Calculated properties

| Crystal | Symmetry | Theory | Result | experiment |
|---|---|---|---|---|
| BiRb$_2$CsF$_6$ | P2$_1$, monoclinic | r2SCAN | mass density 4.64 g/cm³; energy above the lowest-energy combination of other phases 6 meV/atom; E$_{coh}$ per atom 3.81 eV per atom | - |
| Co$_6$ScSiP$_3$ | P-6m2, hexagonal | r2SCAN | modulus of rigidity 111.3 GPa; Young's modulus E 283 GPa | - |
| AgRbS | P6$_3$/mmc, hexagonal | r2SCAN+rVV10, harmonic | softest optical mode frequency at the Γ point (r2SCAN, negative for an unstable mode) 54 cm-1; highest Γ-point phonon frequency without LO-TO splitting (r2SCAN) 207 cm-1; lowest r2SCAN vibrational frequency among modes that double the unit cell (negative for an imaginary mode) 33 cm-1; softest unstable phonon frequency calculated with the r2SCAN functional (negative, or 0 if there is none) 0 cm-1; highest frequency in the r²SCAN phonon dispersion 279 cm-1; mean vibrational frequency from the r²SCAN functional 121 cm-1 | - |
| BeCO$_3$ | Cc, monoclinic | the Bethe-Salpeter equation (on r2SCAN's bands) | BSE-calculated electron–hole binding energy of the lowest-lying spin-singlet exciton 3.808 eV; splitting between the lowest singlet and the lowest bright exciton 1004 meV; total oscillator strength f$_{tot}$ of the first bright exciton 0.14 per nm³; singlet–triplet energy gap ΔE$_{ST}$ 459.7 meV | - |
| LiAs$_5$O$_{12}$ | P-31m, trigonal | HSE06 | volume 10.4 Å^3/atom | - |
| TaCsS$_3$ | Cmc2$_1$, orthorhombic | HSE06 | calculated minimum direct energy gap 1.27 eV | - |
| AuK$_2$As | Cmcm, orthorhombic | PBE | volume 30.8 Å^3/atom | - |
| thortveitite-type Ca$_2$As$_2$O$_7$ | C2/m, monoclinic | r2SCAN+rVV10 | E$_{form}$ -2.31 eV per atom | - |
| kesterite SnZnCu$_2$Se$_4$ | I-4, tetragonal | r2SCAN | volume 23.1 Å^3/atom | SnZnCu2Se4 (I-42m): volume 22.93 Å³/atom (diffraction) |
| Ni$_3$FeC | Pm-3m, cubic | r2SCAN | largest atom-resolved magnetic moment 3.42 μ_B; saturation magnetisation μ_0M_s 1.02 T; modulus of the electron spin polarization P(E$_F$) 68 %; energy of the lowest non-ferromagnetic order relative to the ferromagnetic state 11.2 meV per magnetic atom | - |
| Li4CuZnO4 | Pmm2 | r2SCAN | calculated electronic band gap 0.10 eV | - |
| AgTaCl7 | P-1 | r2SCAN | volume 29.0 Å^3/atom | - |
| tetragonal ZrOS | P4/nmm, tetragonal | PBE | mass density 5.55 g/cm³; energy above the lowest-energy combination of other phases 32 meV/atom; E$_{coh}$ per atom 6.60 eV per atom | ZrOS (phase not stated): density 4.87 g/cm³ |
| OsRuTiGe | P4/nmm, tetragonal | r2SCAN | mass density 12.28 g/cm³; energy above the lowest-energy combination of other phases -2 meV/atom; E$_{coh}$ per atom 6.34 eV per atom; density of states at the Fermi energy 0.01 per eV per atom | - |
| BeCd$_3$S$_4$ | I-42m, tetragonal | PBEsol | PBEsol orientation-averaged coefficient of linear thermal expansion α at 300 K in the full quasiharmonic approximation 5.7 ×10⁻⁶ K⁻¹; fraction of the positive thermal expansion canceled by negative-Grüneisen modes at 300 K (PBEsol) 25 % | - |
| Al$_3$NiY$_3$Ge$_2$ | P-62m, hexagonal | PBE | E$_{form}$ -0.76 eV per atom | - |